ordered Cd<sub>0.5</sub>Zn<sub>0.5</sub>Se<sub>0.5</sub>Te<sub>0.5</sub> (R3m), Ga-for-Cd substitution, 1 in 7
functional: SevenNet-0 (machine-learned potential)
ΔE<sub>sub</sub>: 0.19 eV

ordered Na<sub>0.5</sub>Li<sub>0.5</sub>MgVO<sub>4</sub> (Amm2)
functional: PW91
remark: doubtful: it includes the strain energy of another functional's geometry
energy of mixing ΔE<sub>mix</sub> (reference states: LiMgVO<sub>4</sub> and NaMgVO<sub>4</sub>, both in space group Cmcm): 14.17 meV per atom

Al$_{12}$Mo$_2$WTi (#2)
functional: PET-OMat-S (machine-learned potential)
bulk modulus B: 132 GPa

TiSn3S4Te2Se2 (Cm)
functional: PBE+rVV10L
remark: doubtful: it includes the strain energy of another functional's geometry
energy of mixing ΔE<sub>mix</sub> (reference states: TiSn<sub>3</sub>S<sub>4</sub>Te<sub>4</sub> and TiSn<sub>3</sub>S<sub>4</sub>Se<sub>4</sub>, both in space group R3m): -10.16 meV per atom

hexagonal diamond Si (P63/mmc), (11-20) surface, 3.8 Å film, hydrogen-capped
functional: HSE06@PBE
electron affinity χ: 2.25 eV

Li<sub>2</sub>Sr<sub>6</sub>SbAsO<sub>12</sub> (R-3)
functional: DFT-PBEsol
E<sub>f</sub>: -2.49 eV atom⁻¹

In2AlN3 (P3m1), neutral In vacancy (site 1 of 2), 24-atom cell
functional: DFT-r2SCAN
cell spin magnetic moment: 3 μ_B

LiSrN (P42/mmc), neutral Sr interstitial, 24-atom cell
functional: r²SCANh
theoretical widest gap in the density of states around E<sub>F</sub>: 0.815 eV
theoretical ε(lowest unoccupied) − ε(highest occupied): 0.000 eV

brucite-type H<sub>2</sub>CdO<sub>2</sub>, Ag-for-Cd substitution, 16.7% Ag
functional: PBE+D3(BJ)
theoretical widest gap in the density of states around E<sub>F</sub>: 0.640 eV
theoretical ε(lowest unoccupied) − ε(highest occupied): 0.477 eV
measured: H2CdO2 (P-3m1): band gap = 4.45 eV (nanostructure, 40 nm, optical absorption)

YTaO<sub>4</sub> (I-4m2)
functional: DFT-HSE06
theoretical smallest direct gap: 4.439 eV
measured: YTaO4 (C2/c): band gap = 5.0 eV (transmittance)

PtCu3 (C2/m), (010) surface, 4.1 Å film
functional: DFT-PBEsol
nearest-neighbor distance averaged over all atoms: 2.498 Å
separation of the film's two opposite outermost atomic planes: 2.644 Å
shortest interatomic distance d<sub>min</sub>: 2.476 Å

ordered Cs<sub>1.5</sub>K<sub>0.5</sub>AgBi (Pm)
functional: SevenNet-0 (machine-learned potential)
remark: doubtful: it relaxed to a cell whose proportions differ from the given one's by over 8%
volume: 43.6 Å³ per atom

Cd2SeTe (P3m1), (11-20) surface, 4.5 Å film
functional: DFT (LDA)
valence band maximum below the vacuum level: 5.83 eV

HfSn<sub>2</sub>Se<sub>6</sub> (C2/m), freestanding sheet, 2 layers
functional: PBE+D3(BJ)
valence band maximum below the vacuum level: 5.81 eV

SnSe<sub>2</sub>, neutral Sn vacancy in a sheet, 36-atom cell, Sn-rich
functional: PBE+D3(BJ)
remark: doubtful: it includes the strain energy of another functional's geometry
formation enthalpy: 4.82 eV

ZnCl<sub>2</sub> (Pna2<sub>1</sub>)
functional: DFT-r2SCAN
E<sub>f</sub>: -1.36 eV atom⁻¹
measured: formation enthalpy = -415.1 kJ/mol (at 298 K)